crystal & space group & system & measured & functional & remark & vacuum work function [eV] \\
\hline
Pd$_2$Au$_3$Ag(100) & C2/m, No. 12 & 9.3 Å slab & - & DFT (PBEsol) & doubtful & 5.22 \\
zirconium carbide (ZrC) & - & (001)-oriented film, approximately 9 Å thick & - & DFT (PBE) & - & 3.92 \\
α-diplatinum silicide(100) & - & 7.9 Å slab & Pt2Si (I4/mmm): work function = 5.6 eV & DFT (PBE) & - & 5.17 \\
CuCrBr$_4$ & P2/m, No. 10 & nanosheet, 2L & - & optB88-vdW & - & 5.47 \\
B$_2$CTe & - & nanosheet & - & DFT (PBEsol) & doubtful & 3.02 \\
tungsten phosphide (WP) & - & (100)-oriented film, approximately 8 Å thick & - & WC & - & 5.24 \\
L10 NiZn(110) & - & 11.5 Å slab & - & DFT (PBE) & - & 4.46 \\
NaFeAs & - & (100) film, about 8 Å thick (on the ordered crystal's own axes), with Ga for the outermost As & - & revPBE & - & 3.18 \\
lutetium (Lu) & P6$_3$/mmc, No. 194 & (0001) slab, 10.9 Å slab & Lu (P63/mmc): work function = 3.3 eV (experimental value quoted from Michaelson's 1977 compilation) & DFT (PBE) & - & 3.37 \\
FeCoO$_4$ & P2/m, No. 10 & nanosheet, 1-layer slab & - & optB88-vdW & - & 7.73 \\
D022 NbAl3 & I4/mmm & (100) surface, 3.8 Å film & - & DFT (PBEsol) & - & 4.18 \\
cadmium iodide (CdI$_2$) & - & aluminum substituting for cadmium (Al$_\text{Cd}$) in a sheet, 8.33% Al-doped, at an in-plane biaxial strain of +2.25% & - & DFT (PBE) & - & 3.90 \\
FeCoNi(11-20) & P3m1, No. 156 & 3.8 Å slab & - & DFT (PBE) & - & 4.31 \\
zirconium monosilicide (ZrSi) & - & (010)-oriented film, thickness of about 10 Å, with substitution of the outermost Zr by Pt & - & SCAN & - & 5.18 \\
zincblende tantalum carbide(110) & - & 8.4 Å slab & TaC (Fm-3m): work function = 3.93 eV (298 K) & DFT (LDA) & - & 4.44 \\
tungsten mononitride (WN) & P6$_3$mc, No. 186 & (10-10) slab, 5.0 Å slab & WN (phase not stated): work function = 5 eV & DFT (r2SCAN) & - & 4.89 \\
ZrSnS$_2$Se$_2$ & Pm, No. 6 & nanosheet, 1-layer slab & - & PBE+D3(BJ) & doubtful & 5.87 \\
ordered W$_{0.5}$Mo$_{0.5}$(010) & Cmmm, No. 65 & 6.7 Å slab & - & DFT (PBEsol) & - & 4.87 \\
WC-type vanadium nitride(11-20) & P-6m2, No. 187 & 5.4 Å slab & VN (Fm-3m): work function = 3.56 eV & DFT (PBEsol) & - & 4.14 \\
ordered Nb$_{0.5}$Ta$_{0.5}$SSe & - & nanosheet & - & DFT (PBE) & - & 5.69 \\
thorium digermanide (ThGe$_2$) & I4$_1$/amd, No. 141 & (110) slab, 7.1 Å slab & - & DFT (PBEsol) & - & 3.86 \\
TaSTe & R3m, No. 160 & nanosheet, 4L & - & r2SCAN+D3(BJ) & doubtful & 4.96 \\
NbSSe & - & nanosheet & - & DFT (PBE) & doubtful & 5.94 \\
ordered CoGe$_{0.5}$Si$_{0.5}$(100) & P2$_1$, No. 4 & 4.5 Å slab & - & DFT (LDA) & - & 4.84 \\